{"compound": "Ru5Ir3B4", "space_group": "P-6m2", "method": "r2SCAN", "V/N [Å³/atom]": 11.4}
{"compound": "ordered BeTe₀.₂₅Se₀.₇₅", "space_group": "R3m", "method": "vdW-DF-cx", "V/N [Å³/atom]": 18.5}
{"compound": "FeLaGe₃", "space_group": "I4mm", "method": "LDA", "V/N [Å³/atom]": 17.8, "experimental value": "volume 19.01 Å³/atom (295 K, diffraction)"}
{"compound": "BiKF₄", "space_group": "I4₁/amd", "method": "r2SCAN", "V/N [Å³/atom]": 16.2}
{"compound": "NaRbS", "space_group": "P4/nmm", "method": "r²SCAN+rVV10", "V/N [Å³/atom]": 27.2, "experimental value": "volume 27.78 Å³/atom (diffraction)"}
{"compound": "ZrMg₃", "space_group": "P3̄m1", "method": "r2SCAN", "V/N [Å³/atom]": 23.0}
{"compound": "Li₅KO₃", "space_group": "P4/nmm", "method": "r²SCAN+rVV10", "V/N [Å³/atom]": 9.6}
{"compound": "fcc metallic silver", "system": "no spin", "method": "r²SCAN+rVV10", "V/N [Å³/atom]": 16.9, "experimental value": "Ag (Fm-3m): volume 17.05 Å³/atom (293 K, diffraction)"}
{"compound": "Pt₂Nb", "space_group": "Immm", "method": "PBE", "V/N [Å³/atom]": 16.1, "experimental value": "volume 15.60 Å³/atom (diffraction)"}
{"compound": "Sn₃AuBa", "space_group": "I4mm", "method": "PBE", "V/N [Å³/atom]": 29.4, "experimental value": "volume 27.75 Å³/atom (293 K, diffraction)"}
{"compound": "Zn₃Au₅MnMg", "space_group": "R3m", "method": "r2SCAN", "V/N [Å³/atom]": 17.1}
{"compound": "Os₂Ce₂I", "space_group": "P6̄m2", "method": "r2SCAN", "V/N [Å³/atom]": 28.5}